DFT results

With hybrid DFT (HSE06), we obtain for SnY (Cmcm) a volume of 27.4 Å³ per atom.
With AM05, we obtain for Be5Pt (F-43m) (-3.6% biaxial strain parallel to (001)) a volume of 8.2 Å³ per atom.
With r2SCAN+D3(BJ)-ATM, we obtain for FI2Y (P6_3/mmc) (-3% biaxial strain parallel to (11-20)) a volume of 27.1 Å³ per atom.
Calculations on C3Si5 (R3m) (uniaxial [0001] strain of +1%) with HSE12s yield a volume of 12.3 Å³ per atom.
With r2SCAN+rVV10, we obtain for CGe2Si3 (I-4m2) (uniaxial [110] strain of -1.2%) a volume of 16.9 Å³ per atom.
With BEEF-vdW, we obtain for At2FLa (R3m) a volume of 36.1 Å³ per atom.
With DFT (PBEsol), we obtain for BrCa4ClH6 (C2/m) (-0.75% biaxial strain parallel to (010)) a volume of 13.8 Å³ per atom.
Calculations on CoRuSi3V (R3m) (+2% biaxial strain parallel to (0001)) with N12 yield a volume of 13.6 Å³ per atom.
With DFT (PBEsol), we obtain for B2FeO6Sc (R-3) (remark: not the ground state) a volume of 9.4 Å³ per atom.
Calculations on Mn3N (P6322) with hybrid DFT (HSE06) (remark: not the ground state; doubtful) yield a volume of 14.1 Å³ per atom.
Calculations on K2NiF4-type Ca2SiO4 (I4/mmm) (+2% biaxial strain in the (100) plane) with r2SCAN+D4 yield a volume of 10.8 Å³ per atom. In experiments on unstrained Ca2SiO4 (P21/c), the volume is 12.32 Å³/atom (diffraction).
Calculations on ZrRu2Sn (Fm-3m) with DFT (r2SCAN) yield a volume of 16.7 Å³ per atom.
With MACE-MPA-0+D3(BJ) (machine-learned potential), we obtain for InN4Sc3 (Pm-3m) (uniaxial [111] strain of -1%) a volume of 11.5 Å³ per atom.
Calculations on BaMgZnGa2 (I-4m2) with DFT (r2SCAN) yield a volume of 23.7 Å³ per atom.
Calculations on vanadium(V) sulfide (P2_1/m) (-0.5% biaxial strain parallel to (001)) with rVV10 yield a volume of 20.8 Å³ per atom.
With MACE-MPA-0 (machine-learned potential), we obtain for Ta3NbW2Mo2 (I4mm) a volume of 17.0 Å³ per atom.